Calculations on PtNO2F6 [No. 65] (at 6 GPa) with rVV10 yield a V/N of 11.2 Å3/atom.
Measurements on RbVCl3 (P63/mmc) find a volume of 25.77 Å³/atom (diffraction). Calculations on RbVCl3 [No. 194] with r2SCAN (remark: not the ground state; doubtful: the run may have ended in a false, metastable or unconverged electronic or spin state) yield a V/N of 25.1 Å3/atom.
With LDA, we obtain for Ca10CuAg [I4/mmm] (+1.2% biaxial strain in the (110) plane) a V/N of 33.9 Å3/atom.
Calculations on InSn [P-1] with mBEEF yield a V/N of 26.4 Å3/atom.
Calculations on GeSi5C5Sn [P3m1] (at 10 GPa) with PBEsol yield a V/N of 11.9 Å3/atom.
Calculations on BaLaAgS3 [No. 63] (+3% uniaxial strain along [001]) with PBEsol yield a V/N of 25.5 Å3/atom.
With r2SCAN, we obtain for KAlTe2 [No. 15] a V/N of 37.2 Å3/atom.
In the lab, SiSe2 (Ibam) shows a volume of 28.25 Å³/atom (diffraction). With LDA, we obtain for SiSe2 [No. 186] a V/N of 20.8 Å3/atom.